Computed values

Q: What does LDA give for Cs₃MgBr₅ [I4/mcm]?
A: The calculated energy gap is 3.71 eV.

Task: estimate the PBE result for Sc₃InAl₂N₆ [P4mm] (+0.8% biaxial strain parallel to (001)).
Answer: calculated energy gap 0.48 eV

In the lab, HfO2 (phase not stated) shows a band gap of 6.0 eV (gate dielectric).
Q: What does LDA (VWN) give for hafnium(IV) oxide (HfO₂) [P-3m1]?
A: The calculated energy gap is 4.35 eV.

Task: estimate the PBEsol0 result for GaYBN₃ [P3m1].
Answer: calculated energy gap 3.24 eV

Task: estimate the PBEsol result for BAlN₂ [R3m].
Answer: calculated energy gap 3.01 eV

Task: estimate the PBE result for Nb₃CN [R3m].
Answer: calculated energy gap 0.00 eV

Q: What does LDA give for a 2D sheet of MgHgBr₄?
A: The calculated energy gap is 2.04 eV.

Q: What does PBEsol give for HfNi₆Ge₃Si₃ [P-6m2] (-1.5% biaxial strain parallel to (0001))?
A: The calculated energy gap is 0.00 eV.

Task: estimate the HSE03 result for Zn₄S₂SeTe [P1] (P1 chemical order, 50% hetero-pairs).
Answer: calculated energy gap 1.59 eV

Task: estimate the BLYP result for ZrOTe [P-4m2].
Answer: calculated energy gap 0.00 eV

Task: estimate the PBEsol result for PdPt3SiGe3 [Pm] (-1% biaxial strain in the (001) plane).
Answer: calculated energy gap 0.00 eV

Task: estimate the r2SCAN result for In₄PO₄I [C2/m] (keeping the Bi₄PO₄I lattice).
Answer: calculated energy gap 0.00 eV

Q: What does PBE+D3 give for InAlO₃ [P6₃/mmc] (at a pressure of 4.5 GPa)?
A: The calculated energy gap is 2.26 eV.

Q: What does PBEsol give for YScAlN3 [I4mm] (at 6 GPa)?
A: The calculated energy gap is 0.17 eV.

Q: What does PBEsol+SOC give for B2 LuIr [Pm-3m] (+1% biaxial strain parallel to (001))?
A: The calculated energy gap is 0.00 eV.

In the lab, BaZrO3 (Pm-3m) shows a band gap of 4.97 eV (powder, 295 K, diffuse reflectance).
Q: What does GW (G₀W₀@PBEsol) give for cubic barium zirconium oxide?
A: The calculated energy gap is 4.77 eV.

Task: estimate the r2SCAN result for AlBAs₂ [Cm].
Answer: calculated energy gap 0.00 eV

Q: What does GW (G₀W₀@PBE) give for scheelite-type NaO₄I [I4₁/a]?
A: The calculated energy gap is 4.32 eV.

Task: estimate the HSE06@PBE result for Zn₂Ga₃AlO₈ [R-3m] (+0.75% biaxial strain parallel to (0001)).
Answer: calculated energy gap 4.57 eV

Q: What does LDA (VWN) give for ZrPtSi [F-43m] (-1.5% equibiaxial strain in (001), other strain components zero)?
A: The calculated energy gap is 1.37 eV.

Task: estimate the PBEsol result for HfZr₃O₈ [I-42m].
Answer: calculated energy gap 4.09 eV

In experiments on BaTiO3 (P4mm), the band gap is 3.1 eV (undoped, approximate).
Q: What does PBE give for BaTiO3 [Amm2]?
A: The calculated energy gap is 2.10 eV.

Task: estimate the r2SCAN result for Ca₃LaGe₈ [P-4m2] (+1% equibiaxial strain in (100), other strain components zero).
Answer: calculated energy gap 0.00 eV

Q: What does HSEsol give for a 2D sheet of CNH₆F?
A: The calculated energy gap is 6.57 eV.

Q: What does HSE03 give for a 2D sheet of SnGeSb₄S₈?
A: The calculated energy gap is 0.74 eV.

Task: estimate the PBEsol result for InSc₂AlSe₆ [R3].
Answer: calculated energy gap 0.68 eV

In the lab, unstrained As (amorphous) shows a band gap of 1.18 eV (300 K).
Q: What does PBE+D3(BJ) give for gray As [R-3m] (-2.4% uniaxial strain along [1-100])?
A: The calculated energy gap is 0.00 eV.

Experimentally, SnSe2 (P-3m1) has a band gap of 1.0 eV (n-type).
Task: estimate the PBE+D3(BJ) result for stannic selenide (SnSe₂) [P-3m1] (keeping the SnS₂ lattice).
Answer: calculated energy gap 0.15 eV

Task: estimate the LAK result for CdZnSn₄O₁₀ [Amm2].
Answer: calculated energy gap 1.57 eV

Task: estimate the r2SCAN result for Na2Si2O5 [P4/mmm] (-1% biaxial strain in the (100) plane).
Answer: calculated energy gap 2.05 eV

Q: What does PBEsol0 give for Hg₂SSe [P-4m2] (+1% equibiaxial strain in (001), other strain components zero)?
A: The calculated energy gap is 0.59 eV.

Q: What does revPBE give for Sc₃InN₄ [C2/m]?
A: The calculated energy gap is 1.03 eV.